DFT results

- TiTaGe2Si2 (F222), -2.25% uniaxial strain along [100]: LDA electronic density of states near the Fermi level (within about 0.2 eV) 0.285 states/eV per atom
- hexagonal Zn2PF (P-6m2): r2SCAN electronic density of states near the Fermi level (within about 0.2 eV) 0.055 states/eV per atom
- trigonal Ge2Ga2Te5 (P-3m1): rev-vdW-DF2 electronic density of states near the Fermi level (within about 0.2 eV) 0.385 states/eV per atom
- orthorhombic ruthenium arsenide (RuAs) (Pnma), [001] axis strained by -3%, remaining dimensions unchanged: r2SCAN electronic density of states near the Fermi level (within about 0.2 eV) 0.662 states/eV per atom, E_strained − E_unstrained 13.22 meV atom⁻¹, applied uniaxial stress (σ > 0 for tension) -9.414 GPa
- rhombohedral intermetallic Sn5Bi3 (R3m): PBE electronic density of states near the Fermi level (within about 0.2 eV) 0.499 states/eV per atom
- Mn2FeNi3 (Pmmm): RPBE electronic density of states near the Fermi level (within about 0.2 eV) 0.767 states/eV per atom, spin polarisation in the vicinity of the Fermi level -38.67 %, highest spin moment of any atom 3.302 μB
- rhombohedral Ga2NAs (R3m), [1-100] axis strained by +1.5%, remaining dimensions unchanged: PBEsol electronic density of states near the Fermi level (within about 0.2 eV) 0.136 states/eV per atom
- trigonal intermetallic Re2Cr (P-3m1), under biaxial strain of -1.2% in the (10-10) plane: PBE electronic density of states near the Fermi level (within about 0.2 eV) 1.118 states/eV per atom, E_strained − E_unstrained 6.874 meV atom⁻¹, mean in-plane normal stress in the tension-positive convention -6.422 GPa
- monoclinic intermetallic Co2PtNi (C2/m), under biaxial strain of +1.2% in the (001) plane: SCAN electronic density of states near the Fermi level (within about 0.2 eV) 0.820 states/eV per atom, mean Fermi speed 3.700 10⁵ m/s, spin polarisation in the vicinity of the Fermi level -59.35 %, highest spin moment of any atom 2.023 μB
- rhombohedral titanium aluminum oxide Ti3AlO6 (R3), cell parameters taken from Ti3GaO6: PBEsol electronic density of states near the Fermi level (within about 0.2 eV) 0.600 states/eV per atom, spin polarisation in the vicinity of the Fermi level 19.68 %, highest spin moment of any atom 0.381 μB
- tetragonal iridium palladium nickel germanide IrPd2NiGe2 (P-4m2), uniaxial [100] strain of -2.4%: PBEsol electronic density of states near the Fermi level (within about 0.2 eV) 0.371 states/eV per atom, E_strained − E_unstrained 2.366 meV atom⁻¹, applied uniaxial stress (σ > 0 for tension) -2.071 GPa
- MnFePd6 (Fm-3m), +1.5% biaxial strain in the (001) plane: PBEsol electronic density of states near the Fermi level (within about 0.2 eV) 0.760 states/eV per atom, highest spin moment of any atom 3.858 μB, E_strained − E_unstrained 3.625 meV atom⁻¹, mean in-plane normal stress in the tension-positive convention 2.683 GPa
- orthorhombic cadmium selenide (CdSe) (Cmcm): rev-vdW-DF2 (remark: doubtful) electronic density of states near the Fermi level (within about 0.2 eV) 0.067 states/eV per atom
- cubic magnesium gold germanide Mg2AuGe (F-43m), cell parameters taken from Mg2CuGe: rSCAN electronic density of states near the Fermi level (within about 0.2 eV) 0.478 states/eV per atom, mean Fermi speed 8.217 10⁵ m/s
- cubic cobalt monosilicide (CoSi) (F-43m): PBE electronic density of states near the Fermi level (within about 0.2 eV) 0.536 states/eV per atom, E − E(P213) 975.5 meV atom⁻¹
- trigonal titanium molybdenum nitride TiMoN2 (P-3m1): LDA (remark: doubtful) electronic density of states near the Fermi level (within about 0.2 eV) 0.255 states/eV per atom
- cubic nickel oxide (NiO) (Fm-3m), +1.5% equibiaxial strain in (001), other strain components zero: LDA (remark: not the ground state) electronic density of states near the Fermi level (within about 0.2 eV) 0.915 states/eV per atom, mean Fermi speed 4.092 10⁵ m/s, spin polarisation in the vicinity of the Fermi level -10.73 %, highest spin moment of any atom 0.399 μB; vs observed: unstrained NiO (Fm-3m): ordered moment 2.2 μB (for Ni, 300 K, magnetic X-ray scattering)
- rhombohedral lithium osmate (LiOsO3) (R-3c), under biaxial strain of -0.75% in the (0001) plane: PBE electronic density of states near the Fermi level (within about 0.2 eV) 0.557 states/eV per atom, E_strained − E_unstrained 1.167 meV atom⁻¹, mean in-plane normal stress in the tension-positive convention -2.160 GPa
- RuCu2Al (Fm-3m), on the lattice of ZrCu2Al: r2SCAN electronic density of states near the Fermi level (within about 0.2 eV) 0.692 states/eV per atom, mean Fermi speed 3.452 10⁵ m/s
- Cu3Au-type HfRh3, under biaxial strain of -1.2% in the (001) plane: r2SCAN electronic density of states near the Fermi level (within about 0.2 eV) 0.809 states/eV per atom, mean Fermi speed 4.644 10⁵ m/s, E_strained − E_unstrained 4.971 meV atom⁻¹, mean in-plane normal stress in the tension-positive convention -4.542 GPa
- hexagonal intermetallic Th2AlAu3 (P-6m2): PBEsol electronic density of states near the Fermi level (within about 0.2 eV) 0.824 states/eV per atom
- orthorhombic copper arsenide CuAs2 (Pnnm): r2SCAN electronic density of states near the Fermi level (within about 0.2 eV) 0.417 states/eV per atom
- cubic intermetallic TiPdZn2 (Fm-3m), uniaxial [110] strain of +0.8%: AM05 electronic density of states near the Fermi level (within about 0.2 eV) 0.492 states/eV per atom, mean Fermi speed 3.157 10⁵ m/s, E_strained − E_unstrained 0.352 meV atom⁻¹, applied uniaxial stress (σ > 0 for tension) 1.054 GPa
- tetragonal barium iron tantalate (Ba2FeTaO6) (P4/mmm), uniaxial [110] strain of -3%: PBEsol (remark: not the ground state) electronic density of states near the Fermi level (within about 0.2 eV) 0.229 states/eV per atom, spin polarisation in the vicinity of the Fermi level -51.49 %, highest spin moment of any atom 3.208 μB, E_strained − E_unstrained 9.500 meV atom⁻¹, applied uniaxial stress (σ > 0 for tension) -7.765 GPa
- RbPdIn (F-43m), at 1.5 GPa: LDA electronic density of states near the Fermi level (within about 0.2 eV) 0.499 states/eV per atom, mean Fermi speed 4.580 10⁵ m/s
- CuCl2 (Fm-3m): GFN1-xTB (tight binding) electronic density of states near the Fermi level (within about 0.2 eV) 2.672 states/eV per atom, mean Fermi speed 0.674 10⁵ m/s, E − E(P4/mmm) 113.0 meV atom⁻¹
- trigonal hafnium molybdenum chloride HfMoCl6 (P312), under 3 GPa pressure: PBE+D3(BJ) electronic density of states near the Fermi level (within about 0.2 eV) 0.419 states/eV per atom, spin polarisation in the vicinity of the Fermi level -100 %, highest spin moment of any atom 1.602 μB
- cubic copper gallium silicide CuGaSi (F-43m), cell parameters taken from AgGaSi: PBE electronic density of states near the Fermi level (within about 0.2 eV) 0.326 states/eV per atom, mean Fermi speed 8.852 10⁵ m/s
- trigonal ordered MnSe0.5Te0.5 (P3m1): rev-vdW-DF2 (remark: not the ground state; doubtful) electronic density of states near the Fermi level (within about 0.2 eV) 0.387 states/eV per atom, spin polarisation in the vicinity of the Fermi level -43.39 %
- WMo2Al (Ama2): PBEsol electronic density of states near the Fermi level (within about 0.2 eV) 0.438 states/eV per atom
- rhombohedral PbSnPBi (R3m): AM05 electronic density of states near the Fermi level (within about 0.2 eV) 0.417 states/eV per atom, mean Fermi speed 6.977 10⁵ m/s
- YGa2 (P6/mmm): PW91 electronic density of states near the Fermi level (within about 0.2 eV) 0.418 states/eV per atom, mean Fermi speed 6.296 10⁵ m/s, VRH shear modulus G 51.83 GPa, Hill Young's modulus EH 126.1 GPa, C11 169.7 GPa, C12 55.42 GPa